Computed values

Formula; Space group; System; Functional; Remark; Result; measured
HfZnGaAl; Pmmm, #47; -; DFT-r2SCAN; -; cell volume per atom 16.2 Å3/atom; -
ScPd7 (001); Cmmm, #65; -; DFT-r2SCAN; -; γ_surf 1.62 J m-2; -
Sr4PtBO3N; P4/nmm, #129; -; DFT (LDA); -; "calculated density 6.58 g/cc; energy relative to competing phases 52 meV per atom; DOS at the Fermi level 0.05 per eV per atom"; -
ThSi; Fm-3m, #225; -; r2SCAN+rVV10; -; cell volume per atom 27.5 Å3/atom; ThSi (Pnma): volume 24.08 Å³/atom (diffraction)
monoclinic GaAlO3; C2/m; -; DFT-r2SCAN; -; "STH binding energy 0.63 eV; hole polaron level above the VBM 1.89 eV"; -
Cs3Cu6Ti2ReTe4Se8; P1, #1; -; DFT-r2SCAN; -; "shear modulus of elasticity 11 GPa; tensile modulus 28 GPa"; -
Ba3CaAs2F2; P2_1, #4; -; HSE06+D3; -; net magnetization 0.00 μB per atom; -
Sr7PtTa32O88; P1; no spin; DFT-r2SCAN; -; E_form -3.15 eV/atom; -
Hf9Co6Sb10; P-4, #81; -; r2SCAN+rVV10; -; calculated energy gap 0.25 eV; -
G-phase Zr6Pd16Si7; -; -; DFT-r2SCAN; -; E_form -0.83 eV/atom; -
ZnP6ON10; C2/m, #12; -; DD-r2SCANH with spin-orbit coupling; -; DD-r²SCANH E_g(min. direct) − E_g(fundamental) 0.24 eV; -
Hg11RuTe4S8; P1, #1; -; r2SCAN+rVV10; -; "calculated density 7.67 g/cc; energy relative to competing phases 150 meV per atom; atomization energy per atom 2.18 eV/atom; DOS at the Fermi level 0.05 per eV per atom"; -
Hf5ZrN3; C2/m, #12; -; DFT-r2SCAN; -; "calculated density 12.22 g/cc; energy relative to competing phases 12 meV per atom; atomization energy per atom 7.12 eV/atom; DOS at the Fermi level 0.41 per eV per atom"; -
Ta3Ru8Sn5; Cm, #8; -; DFT-r2SCAN; -; net magnetization 0.00 μB per atom; -
ordered Mg0.5Zn0.5Te; I-42d, #122; -; HSE06+D3; -; cell volume per atom 29.7 Å3/atom; -
AgIn(SO4)2; C2/m; -; DFT-HSE06; -; cell volume per atom 14.5 Å3/atom; -
RbBa2Sr2BiCu2O8; P-1; -; DFT-r2SCAN; -; net magnetization 0.00 μB per atom; -
Pd4Zn3Si (112); P4/mmm, #123; -; DFT-r2SCAN; -; E_ad of C using r²SCAN 3.31 eV; -
chalcopyrite LiInSe2 (110); -; against: water; r2SCAN+rVV10; -; "ionization energy (IE) calculated with a semilocal XC functional 6.30 eV; electron affinity (semilocal DFT) 4.08 eV"; -
ordered InAs0.6P0.4; C2, #5; -; DFT-r2SCAN; -; net magnetization 0.00 μB per atom; -
ordered Ge0.5Si0.5O2; C2, #5; -; DFT-r2SCAN; -; calculated energy gap 4.94 eV; -
half-Heusler MnNiSb; F-43m; (110) surface; learned potential, on a structure that it relaxed and DFT didn't; -; E_ads(H) from an ML potential on its own relaxed geometry without DFT relaxation -0.50 eV; -
beta-Li3TaO4; C2/c, #15; H interstitial (H_i); the study of a defect (r2SCAN, against HSE06's band edges); -; ΔH_f of the defect at E_F = E_VBM + E_g/2 in its most favorable growth limit 1.00 eV; -
Zn2SiO4; I-42d, #122; H interstitial (H_i); DFT-r2SCAN; in a cell of 28 atoms; "binding energy E_b of one inserted H atom -2.14 eV; relaxation volume Ω_rel of an interstitial hydrogen atom 10.2 Å³"; -
Mn3SnBi; Pnma; -; r2SCAN+rVV10; -; E_form 0.00 eV/atom; -
GaSn2TaO6; R3, #146; -; DD-RSH-CAM with spin-orbit coupling; -; calculated DD-RSH-CAM direct–fundamental gap difference E_g,dir − E_g 0.44 eV; -
Co4GeP3 (11-2); P2_1/m, #11; -; RPBE; -; E_ads(H) from RPBE -0.19 eV; -
VW3Hg; P4/nmm; -; DFT-r2SCAN; -; cell volume per atom 16.6 Å3/atom; -
NbVO4; Cmmm, #65; -; DFT-r2SCAN; -; calculated minimum direct energy gap 0.66 eV; -
CsRb(SH)(SeH); P21; -; the Wannier-Mott model (on r2SCAN's masses and permittivity); -; "Wannier-Mott exciton binding energy 0.468 eV; effective Bohr radius of the Mott-Wannier exciton 5.3 Å"; -
AcNbO4; I41/a; (001) surface; DFT-r2SCAN; -; valence band maximum below the vacuum level 6.88 eV; -
Fe2BeAl3; Fd-3m, #227; -; DFT-r2SCAN; -; net magnetization 0.00 μB per atom; -